r²SCAN+D4 run on SmBiW2O9 [Pnma] finished: a = 32.336 Å, lattice parameter b = 5.653 Å, lattice parameter c = 3.994 Å [measured: a = 32.38, b = 5.664, c = 3.996 Å (293 K, diffraction, on the paper's own axes)]
B3LYP run on bixbyite In2O3 finished: orientation-averaged shear modulus G = 64.4 GPa, isotropic Young's modulus = 170 GPa, effective isotropic Poisson ratio = 0.321, single-crystal elastic constant C11 = 246 GPa, single-crystal elastic constant C12 = 114 GPa, single-crystal elastic constant C13 = 114 GPa [measured: In2O3 (phase not stated): Young's modulus 160.03 GPa (film, 298 K, crystallised by plasma bombardment at -800 V bias, on glass, 30 nm indentation depth, nanoindentation)]
revPBE run on CrCl2 [Pnnm] (remark: it relaxed far from the starting structure) finished: a = 8.031 Å, lattice parameter b = 9.688 Å, lattice parameter c = 3.409 Å [measured: a = 5.957, b = 6.621, c = 3.48 Å (diffraction, on the paper's own axes)]
rVV10 run on rock-salt CrN [Fm-3m] (remark: in the listed cell's axes, as a mean over any domains of the calculated Pmmn structure) finished: single-crystal elastic constant C11 = 521 GPa, single-crystal elastic constant C12 = 106 GPa, single-crystal elastic constant C13 = 106 GPa, single-crystal elastic constant C33 = 521 GPa, single-crystal elastic constant C44 = 120 GPa, single-crystal elastic constant C66 = 120 GPa [measured: CrN (Fm-3m): C11 540 GPa (film, X-ray diffraction strain analysis of a polycrystalline coating)]